TiSe2, sheet / GFN1-xTB (tight binding) (remark: doubtful: so small a gap may close between the k-points) / theoretical energy gap: 0.02 eV
SiGe (P6$_{3}$mc, hexagonal), initial space group P63mc / GW (G₀W₀@PBE) / theoretical energy gap: 0.69 eV; vs measured: Si0.5Ge0.5 (alloy, amorphous): optical gap = 1.43 eV (film, hydrogenated a-Si,Ge:H, about 50 at.% Ge, magnetron sputtered, Tauc plot)
SrAlSiH (P3m1) / r2SCAN / theoretical energy gap: 0.89 eV; vs measured: optical gap = 0.63 eV (at an unstated temperature, by optical absorption)
InN (F-43m), +3% uniaxial strain along [110] / PBE / theoretical energy gap: 0.00 eV; vs measured: unstrained InN (zincblende, F-43m): band gap = 0.61 eV (direct)